## YScAlInN4 (space group #10)
WC results
mean atomic volume: 11.7 Å³/atom

## LaOsGe3 (space group #107)
PET-OMat-S (machine-learned potential) results
mean atomic volume: 20.6 Å³/atom

## Ca2SnS4 (space group Pbam)
MACE-MPA-0 (machine-learned potential) results
mean atomic volume: 23.3 Å³/atom

## WCu4Al3 (space group #123)
EAM (force field) results
remark: doubtful: it relaxed to a cell whose proportions differ from the given one's by over 8%
mean atomic volume: 14.3 Å³/atom

## CoNi2B (space group P1)
PBEsol results
mean atomic volume: 9.0 Å³/atom

## TiWCo5RuAl4 (space group #47)
r2SCAN results
mean atomic volume: 12.5 Å³/atom

## TaMo6 (space group #139)
EAM (force field) results
mean atomic volume: 15.9 Å³/atom

## LuScS2Br2 (space group Pmm2)
rVV10 results
mean atomic volume: 26.8 Å³/atom

## Fe3Pt (space group #194)
PBEsol results
mean atomic volume: 12.4 Å³/atom
experiment: Fe3Pt (Pm-3m): volume = 14.49 Å³/atom (diffraction)

## Mn2GeBr6 (space group #12)
rVV10 results
mean atomic volume: 28.0 Å³/atom

## CaAgAs (space group #189)
revTPSS results
mean atomic volume: 21.1 Å³/atom
experiment: volume = 21.32 Å³/atom (diffraction)

## copper germanium selenide (space group #8)
PBEsol results
remark: doubtful: it relaxed to a cell whose proportions differ from the given one's by over 8%
mean atomic volume: 21.3 Å³/atom
experiment: Cu2GeSe3 (Cc): volume = 21.48 Å³/atom (293 K, diffraction)

## HfPdZn4 (space group #123)
PBEsol results
mean atomic volume: 14.9 Å³/atom

## ZnTe (space group P-1)
bond-order (force field) results
mean atomic volume: 34.6 Å³/atom
experiment: ZnTe (F-43m): volume = 28.08 Å³/atom (diffraction)

## Rb3Ag3As2 (space group R-3m)
PBEsol results
mean atomic volume: 29.0 Å³/atom

## FrLuS2 (space group #166)
PET-MAD-S 1.6+D3(BJ) (machine-learned potential) results
mean atomic volume: 28.2 Å³/atom

## ScCo6Ge6 (space group #191)
r2SCAN results
mean atomic volume: 12.8 Å³/atom

## Mg3Hf2TaN6 (space group C2/m)
PBEsol results
mean atomic volume: 10.8 Å³/atom

## Mg2Cd3AgCu2 (space group #21)
HSE06 results
mean atomic volume: 17.9 Å³/atom

## Ag5Au3CuSn2 (space group Cm)
PET-OMat-S (machine-learned potential) results
mean atomic volume: 19.4 Å³/atom

## Sr5S4Se (space group #12)
r2SCAN results
mean atomic volume: 28.2 Å³/atom

## AlSI (space group #31)
r2SCAN+D3(BJ) results
mean atomic volume: 29.7 Å³/atom

## HfW2TiO8 (space group #44)
r2SCAN results
mean atomic volume: 11.4 Å³/atom

## strontium orthostannate (space group #64)
MACE-MPA-0 (machine-learned potential) results
mean atomic volume: 15.3 Å³/atom

## TiPdGe (space group #187)
PBEsol results
mean atomic volume: 15.1 Å³/atom
experiment: TiPdGe (P-62m): volume = 15.52 Å³/atom (293 K, diffraction)

## Ag2AuSn4 (space group #12)
r2SCAN results
mean atomic volume: 24.2 Å³/atom

## Pb2ClF5 (space group #107)
HSE06 results
mean atomic volume: 24.7 Å³/atom

## CdAl4SbAs2PSe (space group #6)
PET-OMAD-S (machine-learned potential) results
mean atomic volume: 24.3 Å³/atom

## TiMoC2 (space group R-3m)
r2SCAN results
mean atomic volume: 10.2 Å³/atom

## ZnCdGe2N4 (space group Pc)
HSE06 results
mean atomic volume: 12.2 Å³/atom

## Ca2Ir2GaSi (space group #99)
PBEsol results
mean atomic volume: 19.9 Å³/atom

## RhNiP (space group #129)
BEEF-vdW results
mean atomic volume: 12.2 Å³/atom